First-principles data

PBEsol gives CoO (F-43m) (ferromagnetic alignment) a calculated band gap of 0.00 eV. r2SCAN+rVV10 predicts that Ga4Ge4STe3 (Pm) has a calculated band gap of 0.67 eV. PBE0 gives 2H-AsIn (ε_[0001] = +1%, uniaxial) a calculated band gap of 1.03 eV. Measurements on AsIn (wurtzite, P63mc) find a band gap of 0.44 eV (nanostructure, 300 K, polarized photocurrent spectroscopy). PBE0 predicts that FeGaAl (I4mm) (at 4 GPa) has a calculated band gap of 1.81 eV. LAK gives C7Si5Ti2 (R3m) (-2.25% biaxial strain parallel to (0001)) a calculated band gap of 1.18 eV. PBEsol predicts that PtSSb (P2_13) (under 4 GPa pressure) has a calculated band gap of 0.00 eV. In the lab, PtSSb (P213) at ambient pressure shows a band gap of 0 eV (a metal, no gap). HSE06 predicts that Lu2Mn2O3Se2 (I4/mmm) (in the unit cell of Lu2Fe2O3Se2) (remark: doubtful) has a calculated band gap of 0.81 eV. r2SCAN predicts that C3SnTi4 (R-3m) (in the unit cell of Ti4C3Bi) has a calculated band gap of 0.00 eV.